Computed values

| crystal | symmetry | system | functional | remark | volume per atom [Å³/atom] | measured |
|---|---|---|---|---|---|---|
| trigonal MgCdZnO3 | #164 | - | r²SCAN | - | 10.7 | - |
| orthorhombic AgPS | #62 | biaxially strained by +2.4% in the (001) plane | HSE | - | 21.5 | - |
| half-Heusler TaIrSn | - | - | rev-vdW-DF2 | - | 20.2 | - |
| monoclinic Mg2Hg4SeS5 | #8 | - | HSE | - | 25.4 | - |
| rhombohedral Li4HgP2 | #166 | - | r²SCAN | - | 18.9 | - |
| Pb4Bi2O | I4/mmm | - | r²SCAN | - | 29.5 | - |
| rhombohedral Ga2BiAs | #160 | - | PET-OMAD-S (machine-learned potential) | - | 27.0 | - |
| cubic Co3PtSi8 | #221 | - | HISS | - | 12.9 | - |
| trigonal Hg3SSe2 | #156 | - | GGA-PBEsol | - | 27.7 | - |
| rhombohedral InGaAl2N4 | #160 | biaxially strained by -1.2% in the (0001) plane | r²SCAN | - | 11.7 | - |
| delafossite AgAlO2 | #166 | - | WC | - | 11.1 | AgAlO2 (P63/mmc): volume = 11.09 Å³/atom (diffraction) |
| rhombohedral ZnIn4Sb4S | #160 | - | r²SCAN | - | 32.4 | - |
| orthorhombic Al3BPAsSb2 | #38 | - | r2SCAN-L | - | 22.8 | - |
| FeCd2Ag | P4/mmm | +3% biaxial strain in the (001) plane | r2SCAN-L | - | 17.9 | - |
| tetragonal In2BiSb | #99 | - | HSE | - | 29.8 | - |
| CsRbH2Se2 | Pm | - | MACE-MPA-0 (machine-learned potential) | doubtful: it relaxed to a cell whose proportions differ from the given one's by over 8% | 31.4 | - |